{"formula": "rock-salt BaS", "xc": "r2SCAN+rVV10", "Brillouin figure (n⁷p²/ρv)_max [10⁻⁹ m² s/kg]": 347.1, "pressure coefficient of the mean refractive index [10⁻³ per GPa]": 10.92, "maximum stress-optic constant C [per TPa]": 13.9, "maximum acousto-optic figure of merit M2 for longitudinal waves [10⁻¹⁵ s³/kg]": 8.98}
{"formula": "FrUTaO6", "sg": "P21", "case": "no spin", "xc": "DFT (r2SCAN)", "E_form [eV/atom]": -3.08}
{"formula": "rhombohedral F6 K1 V1", "sg": "R-3, rhombohedral", "xc": "DFT (r2SCAN)", "E_form [eV/atom]": -3.09}
{"formula": "roquesite (CuInS2)", "xc": "DFT (r2SCAN)", "conduction-band effective mass [m_0]": 0.11, "experiment": "electron mass 0.16 m_e"}
{"formula": "tetragonal Hg1 Na2 S4 Sn1", "sg": "I-42m, tetragonal", "xc": "r2SCAN, for one domain at 0 K", "magnitude of d33 along [001] [pC/N]": 0.0}
{"formula": "tetragonal Pt3 Sb1", "sg": "I4/mmm, tetragonal", "xc": "DFT (r2SCAN)", "bandwidth of hyperbolic dispersion [eV]": 0.00, "chroma √(a*² + b*²)": 3, "CIELAB lightness": 84, "a*": -3, "yellowness (b*)": 1, "minimum plasma frequency over polarization directions [eV]": 1.13}
{"formula": "Ti2AlC MAX phase", "sg": "P63/mmc", "xc": "DFT (r2SCAN)", "density [g/cc]": 4.04, "energy above the convex hull of competing phases [meV/atom]": -13, "atomization energy per atom [eV/atom]": 5.94, "total density of states (TDOS) at EF [per eV per atom]": 0.31, "experiment": "density 4.1 g/cm³ (211 MAX phase)"}
{"formula": "Gd2SbO4Br", "sg": "P4/mmm", "xc": "r2SCAN+rVV10", "magnetic moment [μB per atom]": 0.00}